First-principles data

vdW-DF2 gives rhombohedral nickel trichloride (NiCl3) (R-3c, #167) a volume per atom of 21 Å^3/atom.

PET-OMat-S (machine-learned potential) gives orthorhombic Ga2BPAs2 (Imm2, #44) (+2% biaxial strain in the (001) plane) a volume per atom of 20 Å^3/atom.

r²SCAN predicts that tetragonal BeZnSi2As4 (I-42m, #121) has a volume per atom of 20 Å^3/atom.

LDA predicts that tetragonal Co2PtPd (P4/mmm, #123) (+0.5% uniaxial strain along [001]) has a volume per atom of 12 Å^3/atom.

PET-MAD-S 1.6 (machine-learned potential) predicts that tetragonal strontium zirconate (I4/mcm, #140) (at 6 GPa) has a volume per atom of 13 Å^3/atom. Measurements on SrZrO3 (Pnma) at ambient pressure find a volume of 13.79 Å³/atom (diffraction).

HISS predicts that tetragonal stannous fluoride (SnF2) (P4/nmm, #129) has a volume per atom of 15 Å^3/atom. When SnF2 (P212121) is measured, the volume is 18.11 Å³/atom (diffraction).

LAK predicts that tetragonal Ga3BiTe2 (I4/mmm, #139) has a volume per atom of 28 Å^3/atom.

rVV10 gives monoclinic SiH2Br2 (C2/c, #15) (at 6 GPa) a volume per atom of 16 Å^3/atom.

r²SCAN predicts that monoclinic Rb2K2AuBr2Cl (P2/m, #10) (+2.4% biaxial strain in the (001) plane) has a volume per atom of 39 Å^3/atom.

HSE06 predicts that cubic Sc3BiO (Pm-3m, #221) has a volume per atom of 18 Å^3/atom.

PBEsol predicts that tetragonal BaSr2GaO4F (I4/mcm, #140) has a volume per atom of 15 Å^3/atom.

r2SCAN+rVV10 gives cubic RhCu7 (Fm-3m, #225) a volume per atom of 12 Å^3/atom.

PBEsol predicts that rhombohedral Ga3Al2N4P (R3m, #160) (at 6 GPa) has a volume per atom of 12 Å^3/atom.

rSCAN gives orthorhombic Zn5CdGeO8 (Immm, #71) a volume per atom of 11 Å^3/atom.

MACE-MPA-0+D3(BJ) (machine-learned potential) gives orthorhombic cadmium titanate (CdTiO3) (Pnma, #62) a volume per atom of 11 Å^3/atom. As measured, CdTiO3 (Pna21) has a volume of 11.03 Å³/atom (diffraction).

PBEsol predicts that orthorhombic lead diselenide (PbSe2) (Pnma, #62) has a volume per atom of 30 Å^3/atom.

PBEsol predicts that tetragonal W2Cu5Pt7Au2 (I-42m, #121) has a volume per atom of 14 Å^3/atom.

r²SCAN predicts that Ti5CrSn2O (Cm) has a volume per atom of 15 Å^3/atom.

rVV10 gives trigonal TiVSn2S8 (P-3m1, #164) (-3.6% biaxial strain in the (0001) plane) a volume per atom of 20 Å^3/atom.

rev-vdW-DF2 predicts that trigonal HfNbPtS6 (P3m1, #156) (-3% biaxial strain in the (0001) plane) has a volume per atom of 19 Å^3/atom.

r²SCAN predicts that monoclinic Ti8CoIr (P21/m, #11) has a volume per atom of 16 Å^3/atom.

PBEsol gives BaBi2Sc2Se7 (R32) a volume per atom of 41 Å^3/atom.

r²SCAN gives monoclinic Ta6O (C2/m, #12) a volume per atom of 16 Å^3/atom.

PBEsol gives VWMoPd (P4mm) (P4mm order with 29% unlike pairs) a volume per atom of 15 Å^3/atom.